* RuZn2Al6 [P-62m, hexagonal]: GGA-PBEsol (remark: without LO-TO splitting) highest optical phonon frequency at Γ 338 cm^-1
* Ba2CoGa [R3m, rhombohedral], under uniaxial strain of +1% in the [11-20] direction: r²SCAN softest optical mode frequency at q = 0 (negative if unstable) 30.64 cm^-1
* MoF3 [R-3c, rhombohedral]: HSE (remark: not the ground state; without LO-TO splitting) highest optical phonon frequency at Γ 625 cm^-1
* ZrO2 [C2/m, monoclinic]: PET-MAD-S 1.6+D3(BJ) (machine-learned potential) volume 15 Å3/atom [expt.: ZrO2 (P21/c): volume 11.74 Å³/atom (diffraction)]
* InAl2P2As [Imm2]: DFT-LDA ΔH_f -0.4 eV atom⁻¹
* TeO2 [C2, monoclinic], under an applied pressure of 3 GPa: HSE theoretical band gap E_g 4.2 eV [expt.: TeO2 (P41212): optical gap 3.69 eV (from a Tauc plot for an indirect gap, at room temperature, by diffuse reflectance, on a powder)]
* GaAs, under uniaxial strain of +2.4% in the [111] direction: GGA-PBEsol volume 23 Å3/atom [expt.: unstrained GaAs (F-43m): volume 22.59 Å³/atom (diffraction)]
* kotulskite (PdTe) [P6_3/mmc, hexagonal], +2.4% axial strain along [1-100] at fixed cross-section: HSE theoretical band gap E_g 0.0 eV [expt.: unstrained PdTe (NiAs type, P63/mmc): band gap 0 eV (a metal, no gap)]
* Sr2Au2GeSi [P4mm]: OFR2 density of states within about 0.2 eV of the Fermi energy 0.570 states/eV per atom
* wurtzite BeSe [P6_3mc, hexagonal]: rev-vdW-DF2 softest optical mode frequency at q = 0 (negative if unstable) 95.24 cm^-1, orientation-averaged phonon thermal conductivity at 300 K 83.10 W/m-K, κ_L (⊥ c, 300 K) 84.16 W/m-K, κ_L along the c axis at 300 K 80.99 W/m-K, average lattice thermal conductivity of the isotopically pure crystal at 300 K 189.2 W/m-K
* HfTeSe2S2 [P-1, triclinic]: r²SCAN+D3(BJ) ΔH_f -0.8 eV atom⁻¹
* Ta2O5 [Pmmn], +3% biaxial strain in the (001) plane: r²SCAN longest O–X distance (X = first-shell neighbor) 2.271 Å, strain along the (001) plane normal -0.777 %
* V2Al [I4/mmm]: HSE second-order elastic constant C13 102.6 GPa, second-order elastic constant C33 252.2 GPa, second-order elastic constant C44 123.2 GPa, Poisson's ratio (Voigt–Reuss–Hill average) 0.237, polycrystalline longitudinal elastic wave velocity v_l 7.739 km s⁻¹, S-wave velocity of the polycrystalline material 4.543 km s⁻¹
* CdTl4Sb4Te [R3m, rhombohedral]: GGA-PBEsol (remark: without LO-TO splitting) highest optical phonon frequency at Γ 154 cm^-1
* Sc2RuAgC [P4/mmm, tetragonal]: HSE density of states within about 0.2 eV of the Fermi energy 0.429 states/eV per atom
* VIrO4 [Cmmm, orthorhombic]: GGA-PBEsol density of states within about 0.4 eV of the Fermi energy 0.529 states/eV per atom, spin polarization P close to the Fermi level 36.55 %, highest zone-center phonon frequency of the computed cell 712.3 cm^-1, largest atomic spin magnetic moment 0.577 μB